Simulation summary

compound	symmetry	case	method	remark	result	experimental value
orthorhombic manganese(II) telluride	Cmcm, No. 63	-	rev-vdW-DF2	-	density of states within about 0.4 eV of the Fermi energy 0.745 states/eV per atom; maximum local spin moment 3.445 μB	MnTe (NiAs type, P63/mmc): ordered moment 5 μB (for Mn)
cubic boron arsenide	F-43m, No. 216	(001) in-plane biaxial strain of -2.4%	RPBE	without LO-TO splitting	maximum zone-center phonon frequency (no LO-TO splitting) 688 cm^-1	unstrained BAs (zinc blende, F-43m): highest zone-centre phonon 698 cm⁻¹ (single crystal, 294 K, Raman spectroscopy)
trigonal Ti2S3Se	P3m1, No. 156	using the Hf2S3Se cell parameters	PBE+D3(BJ)	-	mean nearest-neighbor separation 2.491 Å; average nearest-neighbor distance at the 6-coordinate Ti site 2.506 Å	-
Pt3PdGeSi3	Pm	+3% biaxial strain in the (100) plane	DFT (PBEsol)	-	density of states within about 0.2 eV of the Fermi energy 0.291 states/eV per atom; strain energy 20.25 meV per atom; average in-plane stress (tensile positive) 7.336 GPa	-
cubic LuAgK2Cl6	Fm-3m, No. 225	-	r2SCAN meta-GGA	-	E_form -2.06 eV per atom	-
In8Te4Se3S	-	sheet, +3% biaxial strain in its plane	PBE0@PBE	-	calculated min. direct gap 2.370 eV	-
tetragonal Hg3Pb2S5	I-4m2, No. 119	-	PET-MAD-S 1.6 (machine-learned potential)	-	E_form -0.30 eV per atom	-
MoSSe	-	sheet	DFT (PBE)	doubtful	ionization potential 5.25 eV	-